Computed values

Y2Zn17 (R-3m, no. 166)
functional: DFT (r2SCAN)
remark: without LO-TO splitting
highest-frequency Γ mode without LO–TO splitting: 258 cm⁻¹

MgZnTe2 (P3m1, no. 156)
functional: r2SCAN+rVV10
remark: without LO-TO splitting
highest-frequency Γ mode without LO–TO splitting: 268 cm⁻¹

Zr5RuSb3 (P6_3/mcm, no. 193)
functional: DFT (r2SCAN)
remark: has imaginary modes; without LO-TO splitting
highest-frequency Γ mode without LO–TO splitting: 251 cm⁻¹

HgZnTe2 (P-4m2, no. 115)
functional: r2SCAN+rVV10
remark: without LO-TO splitting
highest-frequency Γ mode without LO–TO splitting: 173 cm⁻¹

elpasolite Cs2AgBiBr6
functional: r2SCAN+rVV10
remark: has imaginary modes; without LO-TO splitting
highest-frequency Γ mode without LO–TO splitting: 182 cm⁻¹
experiment: highest zone-centre phonon = 177.3 cm⁻¹ (single crystal, multi-wavelength Raman spectroscopy)

KVO2(SO4) (P2_12_12_1, no. 19)
functional: DFT (r2SCAN)
remark: without LO-TO splitting
highest-frequency Γ mode without LO–TO splitting: 1295 cm⁻¹

Gd2WO6 (P2_12_12_1, no. 19)
functional: DFT (r2SCAN)
remark: without LO-TO splitting
highest-frequency Γ mode without LO–TO splitting: 834 cm⁻¹

α-GeS
functional: r2SCAN+rVV10
remark: without LO-TO splitting
highest-frequency Γ mode without LO–TO splitting: 338 cm⁻¹

BeGeAsP (Cc)
functional: DFT (r2SCAN)
remark: without LO-TO splitting
highest-frequency Γ mode without LO–TO splitting: 589 cm⁻¹

KSH (P2_1/m, no. 11)
functional: DFT (r2SCAN)
remark: without LO-TO splitting
highest-frequency Γ mode without LO–TO splitting: 2651 cm⁻¹

Li4IrO5 (P-1, no. 2)
functional: PBEsol+U
remark: without LO-TO splitting
highest-frequency Γ mode without LO–TO splitting: 722 cm⁻¹

Ba2SrTe3 (P-3m1, no. 164)
functional: r2SCAN+rVV10
remark: without LO-TO splitting
highest-frequency Γ mode without LO–TO splitting: 144 cm⁻¹

Y2Ge3 (Immm, no. 71)
functional: DFT (r2SCAN)
remark: has imaginary modes; without LO-TO splitting
highest-frequency Γ mode without LO–TO splitting: 235 cm⁻¹

CaSi(BO3)2 (R-3)
functional: DFT (r2SCAN)
remark: without LO-TO splitting
highest-frequency Γ mode without LO–TO splitting: 1266 cm⁻¹

Mg6MnO8 (Fm-3m)
functional: r2SCAN+U
remark: without LO-TO splitting
highest-frequency Γ mode without LO–TO splitting: 622 cm⁻¹

CrV2MoO6 (R3, no. 146)
functional: r2SCAN+U
remark: without LO-TO splitting
highest-frequency Γ mode without LO–TO splitting: 656 cm⁻¹